Within LDA, a sheet of Sn5S8Se2 (C2/m) (2 layers) is found to have a calculated VBM–CBM gap of 0.9 eV. Measurements on bulk SnS1.6Se0.4 (alloy, P-3m1) find a band gap of 1.9 eV (300 K, piezoreflectance).